rock-salt ThN (Fm-3m): calculated and measured properties

Volume: calculated: HSE06 17.01 Å³/atom; PET-OMat-S (machine-learned potential) 17.3 Å³/atom; LAK 17.77 Å³/atom; LDA 16.57 Å³/atom; PBE 17.31 Å³/atom; MS2 16.87 Å³/atom; PBEsol 16.82 Å³/atom; vdW-DF3-opt2 17.1 Å³/atom; TPSS 17.29 Å³/atom; AM05 16.81 Å³/atom; MACE-MPA-0 (a learned potential that was trained on PBE), at its own relaxed structure and not DFT's 17.44 Å³/atom; rev-vdW-DF2 17.15 Å³/atom; PBE0 17.03 Å³/atom; PET-OMat (a learned potential that was trained on PBE), at its own relaxed structure and not DFT's 17.3 Å³/atom | lab: 17.07 Å³/atom (diffraction); 17.01 Å³/atom (diffraction)
Superconducting temperature: calculated: anisotropic Eliashberg theory in PBEsol 1.3 K; Eliashberg theory (on r²SCAN's linear response, with PBEsol's spin-orbit correction), by isotropic Eliashberg theory 8.3 K; isotropic Eliashberg theory in PBEsol 1.1 K | lab: 3.2 K; 3.3 K; 3.16 K
Bulk modulus: calculated: PBEsol 193 GPa; LDA 201 GPa; rVV10 172.7 GPa; r2SCAN 186.4 GPa; MACE-MPA-0 (machine-learned potential) 170.1 GPa; CHGNet 0.3.0 (machine-learned potential) 205.1 GPa | lab: 175 GPa (high-pressure X-ray diffraction)